Within GGA-PBEsol, HfZrSi2 (Pmc21) is found to have an atomic volume of 17.0 Å³/atom.
Within GGA-PBE, rock-salt vanadium carbide is found to have an atomic volume of 9.0 Å³/atom. Experiment gives it a volume of 9.14 Å³/atom (diffraction).
Within GGA-PBEsol, Al3BSb4 (P-43m) is found to have an atomic volume of 26.2 Å³/atom.
Within SevenNet-l3i5+D3(BJ) (machine-learned potential), In2AlP2As (Cm, no. 8) is found to have an atomic volume of 24.6 Å³/atom.
Within GGA-PBEsol, AlGaO3 (R3c, no. 161) is found to have an atomic volume of 9.1 Å³/atom.
BaSr3Zr2Sn2O12 (I4mm, no. 107) was studied in GGA-PBEsol, where its atomic volume equals 13.9 Å³/atom.
Within SevenNet-l3i5 (machine-learned potential), Na4SiGeO6 (Cm, no. 8) is found to have an atomic volume of 13.9 Å³/atom.
Within GGA-PBEsol, MgZnTe2 (R3m) is found to have an atomic volume of 30.5 Å³/atom.
Si2SnGe (Pmm2) was studied in GGA-PBE, where its atomic volume equals 24.7 Å³/atom.
betaII-lithium orthovanadate was studied in GGA-PBEsol, where its atomic volume equals 10.5 Å³/atom. In the lab, it shows a volume of 10.65 Å³/atom (diffraction).
sudburyite (palladium antimonide) (P6_3/mmc, no. 194) was studied in GGA-PBE, where its atomic volume equals 21.7 Å³/atom. In the lab, it shows a volume of 20.10 Å³/atom (diffraction).
Within GGA-PBEsol, NaCl-type silver chloride is found to have an atomic volume of 20.2 Å³/atom. As measured, it has a volume of 21.33 Å³/atom (diffraction).
YSc2AlGa2N6 (Pmm2, no. 25) was studied in GGA-PBE, where its atomic volume equals 11.2 Å³/atom.
Within SevenNet-l3i5 (machine-learned potential), Mg2Cd2Zn2S5O (Cm) is found to have an atomic volume of 21.1 Å³/atom.
Within GGA-PBE, hafnium monosilicide (P6_3/mmc, no. 194) is found to have an atomic volume of 20.1 Å³/atom. Measurements on HfSi (Pnma) find a volume of 16.97 Å³/atom (diffraction).
Within PET-MAD-S 1.6+D3(BJ) (machine-learned potential), ordered Mg0.5Zn0.5F2 (Cmmm, no. 65) is found to have an atomic volume of 11.1 Å³/atom.
boron phosphide (P6_3/mmc, no. 194) was studied in DFT-LDA, where its atomic volume equals 15.4 Å³/atom. Experimentally, BP (F-43m) has a volume of 11.77 Å³/atom (diffraction).
ordered Mg0.5Zn0.5O (Pmc2_1, no. 26) was studied in rigid-ion Morse (force field), where its atomic volume equals 11.8 Å³/atom.
Within PBE+D3, LaCuSb2 (P4/nmm, no. 129) is found to have an atomic volume of 24.8 Å³/atom.
Within PET-OMat-S (machine-learned potential), K2ZnTe2 (Ibam, no. 72) is found to have an atomic volume of 36.9 Å³/atom.
Within GGA-PBEsol, rhenium (P6_3/mmc, no. 194) is found to have an atomic volume of 14.6 Å³/atom.
Within MACE-MPA-0 (machine-learned potential), inverse Heusler Mn2CoAl (F-43m) is found to have an atomic volume of 11.7 Å³/atom.
InGaSSe (P6_3mc, no. 186) was studied in DFT-LDA, where its atomic volume equals 24.2 Å³/atom.
BiSbTe3 (R3m, no. 160) was studied in PET-OMat-S+D3(BJ) (machine-learned potential), where its atomic volume equals 32.9 Å³/atom.